First-principles data

formula  space group  system  functional  remark  result  lab value
Li2GeAs2  Fdd2, No. 43  -  r2SCAN+rVV10  -  density 3.89 g/cm³; energy above competing phases 3 meV/atom; cohesive energy 3.16 eV/atom  -
AlSiCN  Pmn21, No. 31  -  HSE06  -  calculated band gap 3.7 eV  -
HgScO2  R-3m  -  PBEsol  -  shear modulus 37 GPa; Young's modulus 101 GPa  -
ordered CdSn0.5Ge0.5P2  I-4, No. 82  -  r2SCANh  -  calculated band gap 1.5 eV  -
Bi2S3  R-3m, No. 166  carriers: holes, per-atom: 0.1  r2SCAN  -  superconducting temperature with 0.1 holes per atom in r2SCAN 3.6 K; superconducting temperature by anisotropic theory with 0.1 holes per atom in r2SCAN 4.0 K; electron-phonon coupling λ with 0.1 holes per atom in r2SCAN 0.64; logarithmic mean energy of the phonons that couple with 0.1 holes per atom in r2SCAN 12.6 meV  -
V2OsN6H6  P63/mcm, No. 193  -  r2SCAN+rVV10  -  shear modulus 65 GPa; Young's modulus 156 GPa  -
Nb2Zr3Si3O  P63/mcm, No. 193  -  r2SCAN  -  net moment 0.0 μB per atom  -
TaCu3Te4  I-4c2, No. 120  (001) facet  r2SCAN  -  surface energy 0.0 J/m²  -
Ge3P5  C2/m, No. 12  temperature: 300  Boltzmann equation in r2SCAN  relaxed again to a c axis 6% shorter than its try's  mean lattice thermal conductivity at 300 K by the Boltzmann equation in r2SCAN 20.75 W/(m K); lattice thermal conductivity in r2SCAN at 300 K in the worst direction 2.64 W/(m K); ratio of the lattice thermal conductivity in r2SCAN at 300 K in the best direction to that in the worst 17.9; mean width of the phonons, as a share of their frequency, in r2SCAN at 300 K 0.4 %; share of the lattice thermal conductivity that is tunnelling between modes at 300 K by the Boltzmann equation in r2SCAN 0.32 %  -
In3SiS4  I-43m, No. 217  -  r2SCAN  -  root-mean-square Fermi velocity 4.10 10⁵ m/s; plasma frequency along a 2.55 eV; plasma frequency along b 2.55 eV; plasma frequency along c 2.55 eV  -
NiCoB2  Amm2, No. 38  -  r2SCAN  -  density 7.41 g/cm³; energy above competing phases 18 meV/atom; cohesive energy 5.69 eV/atom; states at Fermi level 0.28 per eV per atom  -
IrPTe  Pca21, No. 29  -  HSE06  -  calculated least direct gap 2.13 eV; density 10.59 g/cm³; energy above competing phases -23 meV/atom  -
Li4Fe2Cr3V3O16  Cm  -  r2SCAN+U  -  largest atomic moment 3.92 μB; magnetisation 0.04 T; lead of parallel spins over the best other order -40 meV per magnetic atom  -
Ni4SiO7  P63, No. 173  -  r2SCAN+U  -  density 5.25 g/cm³; energy above competing phases 39 meV/atom  -
V4Nb4Ti2O11  C2/m, No. 12  -  r2SCAN+U  -  shear modulus 118 GPa; Young's modulus 297 GPa  -
BeTe  F-43m  -  AMSET (r2SCAN's bands fitted to HSE06's, with spin-orbit coupling)  -  Seebeck coefficient with 10¹⁹ holes per cm³ at 300 K by AMSET 251 μV/K; rate at which polar phonons scatter holes in the pure crystal at 300 K 6.2 per ps; share of polar phonons in the pure crystal's scattering of holes at 300 K 61 %  -
WNd2O6  C2/c, No. 15  -  r2SCAN+U  -  bulk modulus 119 GPa  -
Sn15Pt16S17  R3, No. 146  -  r2SCAN  -  bulk modulus 124 GPa  -
HfLuHO3  R3m, No. 160  (01-15) facet  r2SCAN  -  surface energy 1.2 J/m²  -
Cu2NiO4  C2/c  -  r2SCAN+U  -  bulk modulus 147 GPa  -
As3Te4  R-3m  -  r2SCAN, from the Fermi surface  -  mean plasma frequency in r2SCAN 6.72 eV  -
Be3P2  Ibam, No. 72  -  r2SCAN  -  net moment 0.0 μB per atom  -
Lu2W3O12  P-421m  -  r2SCANh  -  volume 16 Å³ per atom  -
ordered Cs2NaYOF5  Fmmm, No. 69  -  HSE06  -  calculated least direct gap 5.39 eV  -
GaSb  -  temperature: 600, bands: hse06, carriers: electrons, doping: 19  phonons at Γ and the response to a field (r2SCAN)  -  static permittivity, as AMSET was given it 16.8; polar phonon's effective energy 29 meV  -
TaCu2AgSe4  P-42m, No. 111  -  r2SCAN+rVV10  -  density 6.28 g/cm³; energy above competing phases 0 meV/atom; cohesive energy 4.35 eV/atom  -
rhombohedral perovskite AlLaO3  -  temperature: 600  HSE06  -  lattice thermal conductivity along c at 600 K by the Boltzmann equation in HSE06 5.81 W/(m K)  -
Mo4GaSe4S4  F-43m, No. 216  -  derived from Berry phases for the Born charges (r2SCAN)  -  mean Born charge of Mo 0.45 e  -
Be2Si3O8  C2  -  r2SCAN  -  net moment 0.0 μB per atom  -
Cu16O7  I-43m, No. 217  -  HSE06  -  calculated band gap 2.2 eV  -
NbLiO3  Pna21, No. 33  -  HSE06  -  volume 11 Å³ per atom  NbLiO3 (R3c): volume 10.55 Å³/atom (diffraction)
LiAl3O6H2  R3m, No. 160  -  r2SCAN  -  density 3.32 g/cm³; energy above competing phases 25 meV/atom; cohesive energy 5.47 eV/atom  -